Calculated properties

According to HSE06 + Boltzmann transport with a constant mean free path, Y2Pd2In intermetallic in P4/mbm (r2SCAN-optimized geometry) (remark: not checked against measurements) has a transverse orbital magnetoresistance Δρ/ρ at Bλ = 100 T nm (averaged over three axes) of 4.0 %, a transverse orbital magnetoresistance Δρ/ρ at Bλ = 1000 T nm (averaged over three axes) of 78 %, a longitudinal orbital MR (three-axis average, field × mean free path = 100 T nm) of 1.2 % and a longitudinal orbital MR (three-axis average, field × mean free path = 1000 T nm) of 15 %.

According to PBEsol + harmonic transition-state theory on rescaled r²SCAN geometries and vibrations, F interstitial migration in W (tungsten) in Pm-3n (P_HF = P_H2 = 1 bar, hypothetical dilute solution with compound formation suppressed) (remark: not checked against measurements) has a common logarithm of the permeability coefficient in atoms per metre per second at 100 °C of -55.9, a common logarithm of the permeability coefficient in atoms per metre per second at 400 °C of -23.3 and a common logarithm of the permeability coefficient in atoms per metre per second at 800 °C of -8.1.

According to ωB97X-D3(BJ), gaseous ReF3 (name: rhenium trifluoride) has a Hirshfeld partial charge on rhenium of 0.51 e, a charge on each fluorine atom by Hirshfeld partitioning of -0.17 e, a Hirshfeld spin population on the Re atom of 1.75 and a Hirshfeld ρs per F atom of 0.09.

According to r²SCAN with HSE06 band edges, interstitial H in Si2CN4 in Aea2 (remark: a lower state may be missing; the host's gap may be too narrow) has a (+1/-1) defect level above the top of the valence band of 2.78 eV and a (+1/-1) defect level below the bottom of the conduction band of 3.00 eV.

At the ωB97X-D3(BJ) level, gaseous HfOBr⁺ (singlet, cation of: bromooxohafnium) shows a Hirshfeld partial charge on hafnium of 1.37 e, a Hirshfeld partial charge on oxygen of -0.37 e and a Hirshfeld partial charge on bromine of 0.00 e.

At the GGA-PBEsol level, Al2O3 (aluminum oxide) in R-3c (corundum phase, (0001) biaxial tension, equal in-plane strains, relaxed along the plane normal) (remark: not checked against measurements; in r2SCAN an instability sets in before the peak) shows an ideal biaxial strength (first maximum of the true stress) of 51.7 GPa and a biaxial ε_eng at σ_peak of 18 %.

According to r²SCAN+rVV10, an isolated slab with 8 metal-atom layers built from bulk ferroelectric Pca21 HfO2 in the (111) orientation (P ∥ c, F⁻(ads) on the P+ face and substitutional F_O on the P− face, 1 of each per 45 Å² cell) (remark: not checked against measurements) has a ⟨dM–F⟩ for μ_2-F at the negative polar surface of 2.16 Å, a mean net atomic charge from Bader analysis for fluorine bonded to 2 cations on the face at the negative end of the polarisation of -0.78 e, a ⟨dM–O⟩ for μ_2-O at the negative polar surface of 1.99 Å, a mean net atomic charge from Bader analysis for oxygen bonded to 2 cations on the face at the negative end of the polarisation of -1.26 e, a ⟨dM–O⟩ for μ_3-O at the negative polar surface of 2.14 Å and a mean net atomic charge from Bader analysis for oxygen bonded to 3 cations on the face at the negative end of the polarisation of -1.33 e.

At the r²SCAN on r²SCAN+rVV10 geometries level, a C atom (bonded to 3 H, and to Al and 2 Ni of the surface) of intact adsorbed CH3 on bare NiAl(110) surface (coverage 1.08 × 10¹⁴ cm⁻²) shows a ground-state Bader charge of C of -0.71 e, a QTAIM charge of C in the presence of the core hole, including the hole's charge of -1.35 e and a core-hole-induced increase in the adsorbate's Bader electron count (overestimates CT) of 0.51.

According to RPBE//rev-vdW-DF2, the bond scission of adsorbed SiHCl2 that gives SiCl2* and H* on ruthenium (0001) has an intrinsic activation energy of the surface step, from the adsorbed reactant of 0.01 eV.

At the LC-ωPBE-D3(BJ)/SMD//B3LYP-D4 level, Ga-O cleavage by HCl(aq) in a model of Ga silicate (cluster: [Ga(OH)3-OSi(OH)3]⁻) (explicit solvation by 3 extra waters, 1 molar etchant in preassociated form, bond from metal to entering group formed first) (remark: this method missed its lab check; the vibrations don't confirm a saddle; includes the metal's uptake of water; the metal may hold too few waters; forms with a further bridge, which can be much lower, were left out) shows a free energy of the Ga–Cl bond-forming transition state TS1 relative to the isolated reactants at 25 °C of -15.5 kJ mol⁻¹.

At the r²SCAN+rVV10 with PBEsol's Born charges and ε∞ level, Sr2HfO4 in P42/ncm shows a static dielectric constant (at 0 K) of 19.5.

According to r²SCAN+rVV10, rutile-phase TiO2 doped substitutionally with 1 In in place of Ti and interstitially with 1 Li per 8 formula units (lowest-energy configuration found, relaxed to zero stress, space group P1, parent rutile axes with a ≤ b) (remark: this method missed its lab check; functionals disagree on how polar it is; the cell is polar, so this may be a frozen ferroelectric's response; undoped rutile TiO2 comes out much too soft) has a frequency of the a-polarised soft phonon of 57 cm-1, a soft-mode frequency (E ∥ b) of 57 cm-1, a soft-mode frequency along the c axis of 113 cm-1, a ratio of the soft-mode dielectric strength to the ionic permittivity along a of 0.30, a relative contribution of the soft mode to the lattice dielectric constant along b of 0.20 and a fraction of the c-axis ionic permittivity due to the soft mode of 0.24.

According to ωB97M-V/SMD//B3LYP-D4, aqueous Si(CH3)2(OH)-OSi(OH)3 (before any attack on the bond shown by the dash) has a Si-O Wiberg bond order (bond to the leaving group) of 0.69, a charge of the central Si in Knizia's intrinsic atomic orbital scheme of 1.74 e, an IAO charge on the leaving O of -1.02 e, an E(HOMO) of -10.476 eV and a LUMO level (possibly a diffuse orbital) of 0.601 eV.

At the r²SCAN level, a Ga atom (bonded to 4 O; 2.75 Å from the defect) at an O vacancy holding two H (charge 0; as two H on metals; the missing O was bonded to 1 In, 1 Ga and 1 Zn; nearest metals Ga at 1.9 Å, Zn at 2.3 Å, In at 2.5 Å, Ga at 2.8 Å and Ga at 3.1 Å) in amorphous InGaZnO4 (remark: such values missed their lab check; a learned potential made the glass; includes a lasting rearrangement of the glass) shows a ⁷¹Ga C_Q of -17.2 MHz and an electric-field-gradient (EFG) asymmetry η of 0.57.

At the r²SCAN+rVV10 level, polar orthorhombic (Pca21) HfO2 with Lu on 6.25% of the cation sites and Ta on 6.25% of the cation sites (stress-free, one quasi-random Hf28Lu2Ta2O64 cell, uniform polarization reversal through the tetragonal structure) shows a volume per cation at the transition state of 33.37 Å3 and a computed band gap Eg (at the transition state) of 4.32 eV.

At the rev-vdW-DF2 level, substitutional Mg at a site 4.0 Å below the Rh(110) surface shows a z(Mg) − z(top atoms of clean surface) of -3.88 Å, a Mg displacement from the ideal lattice site of 0.07 Å, a shortest d(Mg–Rh) of 2.69 Å, a Bader charge on Mg of 1.52 e and a maximal displacement magnitude among host atoms of 0.04 Å.

According to r²SCAN, an O atom (bonded to 3 In; 4.00 Å from the defect) at interstitial H (charge -1; as a hydroxyl; nearest metals Zn at 2.5 Å, Zn at 2.5 Å, In at 2.6 Å, In at 2.9 Å and In at 3.0 Å) in non-crystalline In–Ga–Zn oxide with [In]:[Ga]:[Zn] = 4:2:3 (remark: not checked against measurements; a learned potential made the glass; it may ionize in a larger cell; metals trap two of the electrons, and in HSE06 such forms are almost never as stable as charge +1; without the cell's charged background, about 0.2 eV higher per unit of positive charge; with the core hole its sign may differ) has an initial-state contribution to the O 1s binding energy shift from the average over O atoms in the defect-free film of -0.42 eV and an initial-state O 1s core-level binding energy shift relative to the same atom in the defect-free structure of -0.35 eV.

At the harmonic transition-state theory on r²SCAN+rVV10//rev-vdW-DF2 level, the decomposition of surface-bound SiCl2N(CH3)2 to surface-bound N(CH3)2 and SiCl2 on silicon-terminated CoSi2(111) (remark: the same calculation in rev-vdW-DF2 missed its lab check on barriers) shows a log10(kf/s⁻¹) at 200 °C of 4.8, a log10(kf/s⁻¹) at 300 °C of 6.3, a log10(kf/s⁻¹) at 400 °C of 7.4 and a 300 °C reverse rate constant per site at unit coverages, log10(k/s⁻¹) of 8.2.

At the r²SCAN level, the sodium palladium hydride NaPd3H2 in Cmmm (with b the longest axis and c the shortest) shows a cell length a of 5.649 Å, a lattice parameter b of 8.589 Å and a lattice constant c of 2.818 Å. As measured, it has a = 5.653, b = 8.59, c = 2.82 Å (powder X-ray and neutron diffraction, on the paper's own axes).

According to PBE0-D3(BJ), gaseous LaBr2 has a La-Br bond length (central atom to ligand) of 2.700 Å, an intrinsic atomic orbital partial charge on the central lanthanum of 0.67 e and a central-atom La charge from Bader charge analysis of 1.36 e.

At the r²SCAN+rVV10 level, the reaction Ge-H* + TiCl4 → Ge-TiCl3* + HCl (ligand exchange on a hydrogen-ended surface) on dimerized Ge(100)-(2×1), θ(H) = 1 ML, one H on every dimer atom (surface cell area 1.28 nm²) shows a d(H–Cl) at the TS (bond formed) of 1.43 Å, a d(Ti–Ge) at the TS (bond formed) of 2.73 Å, a d(Ge–H) at the TS (bond cleaved) of 1.99 Å, a d(Ti–Cl) at the TS (bond cleaved) of 2.60 Å and a lower limit of the transition-state imaginary frequency of 227 cm-1.

At the LDA level, Gd-doped polar orthorhombic Hf0.5Zr0.5O2 (Pca2₁) with Gd on 12.5% of cation sites and charge-compensating vacancies on 3.12% of O sites ((001) layer strained biaxially by -2%, random alloy modelled by a single Hf14Zr14Gd4O62 SQS, no domain walls, long axis as 1 and polarization direction as 3, fluorite taken as the nonpolar reference) (remark: not checked against measurements) shows a piezoelectric modulus d33,f of a laterally clamped film along the surface normal of -1.02 pm/V.

According to ωB97M-V/SMD//B3LYP-D4 with no outer waters, aqueous [Cu(C3H5O3)(H2O)4]⁺ (octahedral, doublet, ligand bound by 1 alcohol OH and 1 carboxyl O, protonated at coordinated alcohol O; ligand, in any protonation state: L-lactate) has a net atomic charge of copper from intrinsic atomic orbitals of 1.45 e, an intrinsic atomic orbital charge on the L-lactate ligand of -0.72 e, a mean IAO fragment charge per aquo ligand of 0.07 e, a charge of the most positive hydrogen atom in the intrinsic atomic orbital basis of 0.440 e and a net spin population (α − β) on Cu of 0.79.

At the ωB97M-V//ωB97X-D3(BJ) level, the gas-phase ion-pair formation e⁻ + AsH(vinyl) → AsH⁻ + C2H3⁺ + e⁻ (remark: not checked against measurements) shows a thermochemical threshold Eth(0 K) of 10.43 eV.

According to r²SCAN + transition-state theory with a kT/h prefactor, a Si dangling bond back-bonded to three O atoms near the Si(001)/SiO2 interface, model 4 (3.8 Å into the amorphous SiO2 from interface 1, total charge 0, reaction: Si• + H2 → Si-H + H) (remark: one path at one site in one model; the same calculation in HSE06 missed its lab check) has a log10(kf/s⁻¹) with zero-point energy correction at 125 °C of 9.4 and a log10(kf/s⁻¹) with zero-point energy correction at 400 °C of 11.1.

According to optB88-vdW//rev-vdW-DF2, the elementary step HF* → F* + H* on the Al-terminated (110) surface of γ-phase TiAl (remark: not checked against measurements) has a reaction energy relative to isolated adsorbed species, without coadsorbate interactions of -1.85 eV.

At the PBE0-D3(BJ)//ωB97X-D3(BJ) level, gaseous BH3(thf) (name: trihydrido(tetrahydrofuran)boron) (remark: not checked against measurements) shows a vertical ionization energy of 9.98 eV and a first adiabatic ionization energy of 8.39 eV.

According to GGA-PBEsol, a 3-atom Ru cluster on TiN(111), with a full layer of O in the places of the next N, and H on one O in three (unreacted with the surface) (remark: the same calculation in r2SCAN+rVV10 missed its lab check; rests on an intact structure that is metastable against reacting with the surface; its magnetic state differs between methods; an idealized termination) has an energy of the heaped or upright form less the flat-lying form of -0.50 eV.

At the HSE06 on r²SCAN+rVV10 geometries level, free-standing TiO2 in the rutile structure (P42/mnm, (100) slab, thickness = 8 cation layers) (pristine surface) (remark: not checked against measurements; the k-mesh can miss a band edge) shows an E_vac − E_VBM averaged over both surfaces of 8.59 eV, an electron affinity averaged over both surfaces of 4.98 eV and a computed band gap Eg (counting any surface states) of 3.61 eV.

At the HSE level, an In vacancy with added 2 H near the interface of amorphous HfO2 on amorphous In3GaZn2O8 (3.2 Å into the amorphous In3GaZn2O8 from interface 1) (remark: one site in one model; this method missed its lab check) shows an A_iso(17O) of the atom with the highest spin population, q = +2 of -50.0 MHz.

According to DD-r²SCAN, substitutional Ir on the Si site in beta-silicon nitride (total spin moment of 2 μB in the -1 charge state and 1 μB in the -2 charge state) (remark: the spin is unsure; such values missed their lab check) has an emission linewidth at 0 K for electron capture by the -1 charge state of 0.40 eV and an emission FWHM at 0 K for hole capture in charge state -2 of 0.47 eV.

According to PBEsol on HSE06 geometries, the model's 2 O atoms bonded to one Al and one Ga in the amorphous Al2O3 in a stack of Al2O3/Ga-terminated GaAs(001) (remark: atoms' shifts narrowly missed their lab check; one small model of the interface) has an average initial-state O 1s core-level shift relative to the mean binding energy inside the amorphous Al2O3 of -1.28 eV, a minimum initial-state O 1s core-level shift relative to the mean line inside the amorphous Al2O3 of -1.36 eV and a maximum initial-state O 1s core-level shift relative to the mean line inside the amorphous Al2O3 of -1.20 eV.